First-principles data

DFT-LDA predicts that SnSeTe (P3m1) has a volume of 27 Å^3/atom. LAK gives the Ti-Ni-Al compound TiNi₁₅Al₄ (P4/mmm) (+1.5% biaxial strain in the (110) plane) a volume of 12 Å^3/atom. DFT (PBEsol) predicts that YScB₂N₄ (P4/mmm) has a volume of 11 Å^3/atom. r2SCAN meta-GGA gives Ba₂LaCu₂TlO₇ (Pmm2) (+0.5% uniaxial strain along [001]) a volume of 15 Å^3/atom. r2SCAN meta-GGA predicts that zirconium carbide (P6₃/mmc) (at 5 GPa) has a volume of 13 Å^3/atom. In experiments on ZrC (Fm-3m) at ambient pressure, the volume is 12.98 Å³/atom (298 K, diffraction). WC gives zinc-blende silicon carbide a volume of 10 Å^3/atom. Experiment gives it a volume of 10.35 Å³/atom (diffraction). PET-OMat-S (machine-learned potential) predicts that MnNi2 (P-3m1) has a volume of 11 Å^3/atom. DFT (PBEsol) gives ZrTi9Ge6 (Amm2) a volume of 16 Å^3/atom. revTPSS gives aluminum a volume of 16 Å^3/atom. As measured, it has a volume of 16.60 Å³/atom (diffraction). DFT (PBE) gives the nickel niobium germanide Ni₄Nb₄Ge₇ (I4/mmm) a volume of 15 Å^3/atom. DFT-LDA predicts that gallium antimonide (-0.75% uniaxial strain along [110]) has a volume of 28 Å^3/atom. MACE-MPA-0+D3(BJ) (machine-learned potential) predicts that the zirconium tin selenide ZrSnSe₄ (P-3m1) (+1.2% biaxial strain in the (0001) plane) has a volume of 26 Å^3/atom. MACE-MPA-0 (machine-learned potential) predicts that PtCoNi2B2 (Fmm2) has a volume of 10 Å^3/atom. DFT (PBEsol) gives YSc2N3 (P-3m1) (+1% uniaxial strain along [0001]) a volume of 12 Å^3/atom. r2SCAN+rVV10 gives ordered In₀.₂₅Ga₀.₇₅Se (P3m1) (+2.4% uniaxial strain along [11-20]) a volume of 26 Å^3/atom. DFT (PBEsol) gives YZnPO (R-3m) (+1.6% biaxial strain in the (10-10) plane) a volume of 16 Å^3/atom.